Task: estimate the r2SCAN shifted to the HSE06 gap result for Y3Ga5SiO14 (P3).
Answer: long-wavelength index of refraction 1.84, optical dielectric constant 3.38, n(589 nm) 1.86, zero-frequency electronic birefringence Δn(0) 0.025, double refraction for 589 nm light 0.026 and constringence 51

Task: estimate the r2SCAN+U shifted to the HSE06 gap result for monoclinic CaTiV(PO4)3 (Cc, #9).
Answer: long-wavelength index of refraction 1.78, optical dielectric constant 3.16, n(589 nm) 1.84, zero-frequency electronic birefringence Δn(0) 0.065, double refraction for 589 nm light 0.098 and direct absorption edge (α = 1 μm⁻¹) 2.66 eV

Task: estimate the r2SCAN+rVV10 shifted to the HSE06 gap result for triclinic CuClF2 (P-1, #2).
Answer: long-wavelength index of refraction 1.62, optical dielectric constant 2.64, n(589 nm) 1.65, zero-frequency electronic birefringence Δn(0) 0.274, double refraction for 589 nm light 0.295 and constringence 26

Q: What does r2SCAN+rVV10 shifted to the HSE06 gap give for K3Np2PuTe6 (C2/m)?
A: The long-wavelength index of refraction is 2.53, the optical dielectric constant is 6.40, the n(589 nm) is 2.31, the zero-frequency electronic birefringence Δn(0) is 0.371, the double refraction for 589 nm light is 0.186 and the direct absorption edge (α = 1 μm⁻¹) is 1.85 eV.

Task: estimate the r2SCAN+U shifted to the HSE06 gap result for monoclinic Ba3CrSn2O9 (barium chromium tin oxide) (C2/m, #12).
Answer: long-wavelength index of refraction 2.12, optical dielectric constant 4.49, n(589 nm) 2.21, zero-frequency electronic birefringence Δn(0) 0.111, double refraction for 589 nm light 0.176 and direct absorption edge (α = 1 μm⁻¹) 2.77 eV

Task: estimate the r2SCAN+rVV10 shifted to the HSE06 gap result for triclinic C16H28Cu4I4N4O2S2 (P-1, #2).
Answer: long-wavelength index of refraction 1.83, optical dielectric constant 3.34, n(589 nm) 1.87, zero-frequency electronic birefringence Δn(0) 0.099, double refraction for 589 nm light 0.110 and constringence 26

Task: estimate the r2SCAN shifted to the HSE06 gap result for γ-P3N5.
Answer: long-wavelength index of refraction 2.15, optical dielectric constant 4.63, n(589 nm) 2.19, zero-frequency electronic birefringence Δn(0) 0.118, double refraction for 589 nm light 0.120 and constringence 43

Q: What does r2SCAN shifted to the HSE06 gap give for tetragonal Li2HfZrRh2Ge2 (P-4m2, #115)?
A: The long-wavelength index of refraction is 3.92, the optical dielectric constant is 15.4, the n(589 nm) is 4.75, the zero-frequency electronic birefringence Δn(0) is 0.002, the double refraction for 589 nm light is 0.001 and the direct absorption edge (α = 1 μm⁻¹) is 2.46 eV.

Q: What does r2SCAN+rVV10 shifted to the HSE06 gap give for cubic LiIn3Cl6 (lithium indium chloride) (Fm-3m, #225)?
A: The long-wavelength index of refraction is 2.00, the optical dielectric constant is 3.98, the n(589 nm) is 2.06, the constringence is 22, the direct absorption edge (α = 1 μm⁻¹) is 4.52 eV and the calculated optical absorption onset relative to Eg is 1.01 eV.

Task: estimate the r2SCAN shifted to the HSE06 gap result for Na3Ir(NO2)6 (R-3m).
Answer: long-wavelength index of refraction 1.80, optical dielectric constant 3.23, n(589 nm) 1.84, zero-frequency electronic birefringence Δn(0) 0.233, double refraction for 589 nm light 0.250 and constringence 24

Task: estimate the r2SCAN shifted to the HSE06 gap result for tetragonal Li2CePrO2Se2 (P4mm, #99).
Answer: long-wavelength index of refraction 2.11, optical dielectric constant 4.44, n(589 nm) 2.16, zero-frequency electronic birefringence Δn(0) 0.067, double refraction for 589 nm light 0.075 and constringence 25

Task: estimate the r2SCAN shifted to the HSE06 gap result for monoclinic Na4PtIn3O8 (sodium platinum indium oxide) (C2/m, #12).
Answer: long-wavelength index of refraction 2.01, optical dielectric constant 4.03, n(589 nm) 2.14, zero-frequency electronic birefringence Δn(0) 0.180, double refraction for 589 nm light 0.333 and direct absorption edge (α = 1 μm⁻¹) 2.35 eV

Q: What does r2SCAN shifted to the HSE06 gap give for Li2MnPoO6 (Pnn2)?
A: The long-wavelength index of refraction is 2.33, the optical dielectric constant is 5.45, the n(589 nm) is 2.50, the zero-frequency electronic birefringence Δn(0) is 0.241, the double refraction for 589 nm light is 0.295 and the constringence is 8.7.

Task: estimate the r2SCAN+U shifted to the HSE06 gap result for AgNiInF6 (P-31c).
Answer: long-wavelength index of refraction 1.53, optical dielectric constant 2.35, n(589 nm) 1.55, zero-frequency electronic birefringence Δn(0) 0.022, double refraction for 589 nm light 0.022 and constringence 52

Task: estimate the r2SCAN+rVV10 shifted to the HSE06 gap result for rhombohedral K5AgSb2 (potassium silver antimonide) (R-3m, #166).
Answer: long-wavelength index of refraction 2.55, optical dielectric constant 6.51, n(589 nm) 3.54, zero-frequency electronic birefringence Δn(0) 0.518, double refraction for 589 nm light 1.693 and direct absorption edge (α = 1 μm⁻¹) 1.90 eV

Q: What does r2SCAN+rVV10 shifted to the HSE06 gap give for monoclinic C2H8NO2P (P21/c, #14)?
A: The long-wavelength index of refraction is 1.60, the optical dielectric constant is 2.55, the n(589 nm) is 1.61, the zero-frequency electronic birefringence Δn(0) is 0.020, the double refraction for 589 nm light is 0.020 and the constringence is 69.

Task: estimate the r2SCAN+rVV10 shifted to the HSE06 gap result for HfP2O6Cl2 (P-3m1).
Answer: long-wavelength index of refraction 1.72, optical dielectric constant 2.95, n(589 nm) 1.74, zero-frequency electronic birefringence Δn(0) 0.055, double refraction for 589 nm light 0.058 and constringence 54

Task: estimate the r2SCAN+U shifted to the HSE06 gap result for PbMnIrO6 (P-31c).
Answer: long-wavelength index of refraction 3.22, optical dielectric constant 10.4, n(589 nm) 2.28, zero-frequency electronic birefringence Δn(0) 0.079, double refraction for 589 nm light 1.390 and direct absorption edge (α = 1 μm⁻¹) 1.03 eV

Q: What does r2SCAN shifted to the HSE06 gap give for cubic intermetallic HfFeIrAl (F-43m, #216)?
A: The long-wavelength index of refraction is 4.48, the optical dielectric constant is 20.0, the n(589 nm) is 5.86, the direct absorption edge (α = 1 μm⁻¹) is 1.53 eV, the calculated optical absorption onset relative to Eg is 0.02 eV and the direct absorption edge (α = 10 μm⁻¹) is 1.79 eV.

Task: estimate the r2SCAN shifted to the HSE06 gap result for NaRhP2O7 (P21).
Answer: long-wavelength index of refraction 1.79, optical dielectric constant 3.19, n(589 nm) 1.82, zero-frequency electronic birefringence Δn(0) 0.079, double refraction for 589 nm light 0.096 and constringence 27

Task: estimate the r2SCAN shifted to the HSE06 gap result for monoclinic Ca2RhRuO6 (calcium rhodium ruthenium oxide) (P21/c, #14).
Answer: long-wavelength index of refraction 3.26, optical dielectric constant 10.6, n(589 nm) 3.26, zero-frequency electronic birefringence Δn(0) 0.123, double refraction for 589 nm light 0.325 and direct absorption edge (α = 1 μm⁻¹) 1.43 eV

Q: What does r2SCAN shifted to the HSE06 gap give for monoclinic Ca3P3N7 (P2/c, #13)?
A: The long-wavelength index of refraction is 2.04, the optical dielectric constant is 4.18, the n(589 nm) is 2.09, the zero-frequency electronic birefringence Δn(0) is 0.052, the double refraction for 589 nm light is 0.058 and the constringence is 35.

Q: What does r2SCAN shifted to the HSE06 gap give for monoclinic K3NaTh2O6 (potassium sodium thorium oxide) (C2/c, #15)?
A: The long-wavelength index of refraction is 1.78, the optical dielectric constant is 3.17, the n(589 nm) is 1.81, the zero-frequency electronic birefringence Δn(0) is 0.055, the double refraction for 589 nm light is 0.060 and the constringence is 42.

Task: estimate the r2SCAN shifted to the HSE06 gap + SOC result for rhombohedral TlSr2AtO6 (R3, #146).
Answer: long-wavelength index of refraction 2.50, optical dielectric constant 6.24, n(589 nm) 3.15, zero-frequency electronic birefringence Δn(0) 0.046, double refraction for 589 nm light 0.099 and direct absorption edge (α = 1 μm⁻¹) 2.29 eV

Task: estimate the r2SCAN shifted to the HSE06 gap result for triclinic Hf7SiO16 (P-1, #2).
Answer: long-wavelength index of refraction 2.03, optical dielectric constant 4.13, n(589 nm) 2.06, zero-frequency electronic birefringence Δn(0) 0.061, double refraction for 589 nm light 0.066 and constringence 51

Task: estimate the r2SCAN shifted to the HSE06 gap result for rhombohedral Na4RuH6 (sodium ruthenium hydride) (R-3c, #167).
Answer: long-wavelength index of refraction 1.84, optical dielectric constant 3.40, n(589 nm) 1.90, zero-frequency electronic birefringence Δn(0) 0.013, double refraction for 589 nm light 0.015 and constringence 20

Task: estimate the r2SCAN+rVV10 shifted to the HSE06 gap result for orthorhombic Ca3TeS2 (Immm, #71).
Answer: long-wavelength index of refraction 2.26, optical dielectric constant 5.12, n(589 nm) 2.38, zero-frequency electronic birefringence Δn(0) 0.014, double refraction for 589 nm light 0.029 and direct absorption edge (α = 1 μm⁻¹) 2.91 eV

Task: estimate the r2SCAN shifted to the HSE06 gap result for rhombohedral ordered Ba2Ge0.5Si0.5 (R-3m, #166).
Answer: long-wavelength index of refraction 4.07, optical dielectric constant 16.5, n(589 nm) 3.40, zero-frequency electronic birefringence Δn(0) 0.001, double refraction for 589 nm light 0.001 and direct absorption edge (α = 1 μm⁻¹) 0.38 eV

Q: What does r2SCAN shifted to the HSE06 gap + SOC give for K2Hg3Te2 (C2/m)?
A: The long-wavelength index of refraction is 3.56, the optical dielectric constant is 12.7, the n(589 nm) is 3.82, the zero-frequency electronic birefringence Δn(0) is 0.232, the double refraction for 589 nm light is 1.607 and the direct absorption edge (α = 1 μm⁻¹) is 0.58 eV.

Task: estimate the r2SCAN shifted to the HSE06 gap result for tetragonal intermetallic Ta2NiRuSn2 (I-42d, #122).
Answer: long-wavelength index of refraction 4.50, optical dielectric constant 20.2, n(589 nm) 6.63, zero-frequency electronic birefringence Δn(0) 0.005, double refraction for 589 nm light 0.111 and direct absorption edge (α = 1 μm⁻¹) 1.26 eV

Q: What does r2SCAN+rVV10 shifted to the HSE06 gap give for trigonal CsRbB2Cl8 (P-3, #147)?
A: The long-wavelength index of refraction is 1.65, the optical dielectric constant is 2.72, the n(589 nm) is 1.67, the zero-frequency electronic birefringence Δn(0) is 0.008, the double refraction for 589 nm light is 0.008 and the constringence is 54.

Task: estimate the r2SCAN shifted to the HSE06 gap result for PbTiO3 (P21/c).
Answer: long-wavelength index of refraction 2.28, optical dielectric constant 5.21, n(589 nm) 2.40, zero-frequency electronic birefringence Δn(0) 0.063, double refraction for 589 nm light 0.081 and constringence 14
In the lab, PbTiO3 (P4mm) shows a refractive index of 2.668 (ceramic, at 633 nm, 300 K, ellipsometry) and an electronic permittivity of 7 (300 K).